{"formula": "hexagonal ordered In0.5Ga0.5Se", "sg": "P-6m2, hexagonal", "case": "using the InGaS2 cell parameters", "xc": "r²SCAN+rVV10", "theoretical energy band gap [eV]": 1.08}
{"formula": "orthorhombic Hf2ZrNbO8", "sg": "C222, orthorhombic", "xc": "GGA-PBE", "calculated density [g/cm³]": 6.584, "average distance from each atom to its closest neighbor [angstrom]": 2.054, "unit-cell parameter a [angstrom]": 5.679, "lattice constant b [angstrom]": 10.47, "c-axis length [angstrom]": 5.677, "avg. NN distance at the Nb site (6 neighbors) [angstrom]": 2.054}
{"formula": "Hf2Zr4Ni3Pt3Ge6", "sg": "P-4m2", "xc": "GGA-PBEsol", "average volume per atom [Å³ per atom]": 17.8}
{"formula": "cubic TiAuPdSn", "sg": "F-43m, cubic", "case": "pressure: 15 GPa", "xc": "PBE+SOC", "electronic density of states near the Fermi level (within about 0.2 eV) [states/eV per atom]": 0.575}
{"formula": "rhombohedral PbSiAs2", "sg": "R3m, rhombohedral", "xc": "PET-OMAD-S (machine-learned potential)", "remark": "doubtful: it includes the strain energy of another functional's geometry", "E_f [eV/atom]": 0.11}
{"formula": "GaS", "case": "sheet", "xc": "MS2", "theoretical E_g^dir [eV]": 3.172}
{"formula": "Ga5AlN6", "sg": "R3", "xc": "GGA-PBEsol", "average volume per atom [Å³ per atom]": 11.2}
{"formula": "rhombohedral Cr3FeO6", "sg": "R3, rhombohedral", "xc": "GGA-PBE", "remark": "doubtful: the gap is so narrow that the bands may be inverted", "electron band mass [mₑ]": 4.69}
{"formula": "trigonal ordered Ga0.5Al0.5Sb", "sg": "P3m1, trigonal", "xc": "MACE-MPA-0 (machine-learned potential)", "average volume per atom [Å³ per atom]": 29.9}
{"formula": "tetragonal Fe3Ni5Zn2", "sg": "P4/mmm, tetragonal", "case": "(001) plane strained biaxially by +0.75%", "xc": "PET-OMat-S (machine-learned potential)", "average volume per atom [Å³ per atom]": 11.6}
{"formula": "HfZr2GeO8", "sg": "Pmm2", "xc": "MACE-MPA-0 (machine-learned potential)", "E_f [eV/atom]": -2.98}
{"formula": "orthorhombic CaPbSn2O6", "sg": "Amm2, orthorhombic", "case": "pressure: 2 GPa", "xc": "GGA-PBE", "longest Pb bond length in the first coordination shell [angstrom]": 2.721, "ΔV/V [%]": -1.567}
{"formula": "rhombohedral ordered In1.5Ga0.5O3", "sg": "R3, rhombohedral", "case": "+2.25% shear deformation between [0001] and [11-20]", "xc": "PBE0@PBE", "theoretical E_g^dir [eV]": 3.399}
{"formula": "ZrSiC2", "sg": "P3m1", "case": "+1% biaxial strain in the (0001) plane", "xc": "GGA-PBEsol", "theoretical E_g^dir [eV]": 0.783}
{"formula": "WSe2", "case": "freestanding sheet", "xc": "GGA-PBE", "ionization potential [eV]": 5.09}
{"formula": "MnP-type NiSi", "sg": "Pnma", "case": "-2% biaxial strain in the (001) plane", "xc": "GGA-PBE", "longest Ni bond length in the first coordination shell [angstrom]": 2.740, "perpendicular strain ε_⊥ along the (001) normal [%]": 2.247}
{"formula": "MgVAsO6", "sg": "Cm", "xc": "optB88-vdW", "remark": "doubtful", "electron band mass [mₑ]": 1.39}
{"formula": "Ta", "sg": "Im-3m", "lab value": "shear modulus = 70 GPa, Young's modulus = 186 GPa (bulk), C11 = 261 GPa (bcc, single crystal, 300 K, adiabatic), C12 = 157 GPa (bcc, single crystal, 300 K, adiabatic), C44 = 82 GPa (bcc, 300 K, adiabatic)", "xc": "MACE-MPA-0 (machine-learned potential)", "shear modulus (VRH average) [GPa]": 34.28, "Young's modulus E in the Hill approximation [GPa]": 97.35, "c11 [GPa]": 240.6, "c12 [GPa]": 183.9, "c44 [GPa]": 38.96}
{"formula": "orthorhombic KCuH2O2", "sg": "Amm2, orthorhombic", "xc": "GGA-PBE", "remark": "doubtful", "electronic density of states near the Fermi level (within about 0.2 eV) [states/eV per atom]": 0.120}
{"formula": "monoclinic HfMoSe4", "sg": "P2/m, monoclinic", "xc": "PBE+D3(BJ)", "electronic density of states near the Fermi level (within about 0.2 eV) [states/eV per atom]": 0.583}
{"formula": "monoclinic ordered W0.5Mo0.5Si2", "sg": "P2, monoclinic", "xc": "GGA-PBEsol", "unit-cell parameter a [angstrom]": 4.572, "lattice constant b [angstrom]": 7.923, "c-axis length [angstrom]": 6.584, "calculated density [g/cm³]": 8.191, "average distance from each atom to its closest neighbor [angstrom]": 2.554, "β angle of the conventional unit cell [°]": 90.01}
{"formula": "rhombohedral K4ZnSbAs", "sg": "R3m, rhombohedral", "xc": "PET-OMAD-S (machine-learned potential)", "c44 [GPa]": 1.92}
{"formula": "alpha-Zr", "sg": "P63/mmc, hexagonal", "lab value": "shear modulus = 34.5 GPa (hcp), Young's modulus = 94 GPa (commercially pure), C11 = 143.4 GPa (hcp, single crystal, 298 K), C12 = 72.5 GPa (single crystal, 300 K), C13 = 64.8 GPa (α, single crystal, 73 K), C33 = 164.8 GPa (single crystal, ultrasonic)", "xc": "ADP (force field)", "shear modulus (VRH average) [GPa]": 13.49, "Young's modulus E in the Hill approximation [GPa]": 38.72, "c11 [GPa]": 152.2, "c12 [GPa]": 131.1, "c13 [GPa]": 64.62, "c33 [GPa]": 112.0}
{"formula": "orthorhombic La2PtAlPb2", "sg": "Imm2, orthorhombic", "xc": "PET-OMAD-S (machine-learned potential)", "average volume per atom [Å³ per atom]": 27.2}